Calculated properties

## Au2Nb (P6/mmm), under 12 GPa pressure
r²SCAN results
remark: without LO-TO splitting
maximum zone-center phonon frequency (no LO-TO splitting): 192 cm^-1

## In2La3Zn (P4/mmm), ε_biax = +1.5% in the (001) plane
r²SCAN results
N(E) within ~0.2 eV of EF: 0.824 states/eV per atom
elastic strain energy: 2.378 meV atom⁻¹
mean in-plane stress (negative in compression): 0.824 GPa

## TaW (Fd-3m)
MS-B86bl results
N(E) within ~0.2 eV of EF: 0.696 states/eV per atom

## tungsten digermanide (I4/mmm)
r²SCAN results
unit-cell edge length a: 3.324 Å
cell parameter along the c axis: 8.181 Å
ρ: 12.09 g cm⁻³
mean nearest-neighbour (NN) spacing: 2.671 Å
lab value: a = 3.32, c = 8.192 Å (β, C11b MoSi2-type, high-pressure synthesised phase), density = 12.1 g/cm³ (MoSi2 type, X-ray density, Ge-rich limit of homogeneity range, X-ray powder diffraction)

## Ga4BAs5 (R3m), -1% uniaxial strain along [11-20]
GGA-PBEsol results
average volume per atom: 20.7 Å^3/atom

## strontium zinc oxide (R-3m)
PET-OMAD-S (machine-learned potential) results
average volume per atom: 18.4 Å^3/atom
lab value: SrZnO2 (Pnma): volume = 13.90 Å³/atom (diffraction)

## S3Se2Sn4Sr (Immm)
PET-OMAD-S (machine-learned potential) results
average volume per atom: 25.5 Å^3/atom

## ordered K0.5Na0.5CaClBr2 (Amm2)
TM results
harmonic mean of the directional hole effective masses: 1.400 m0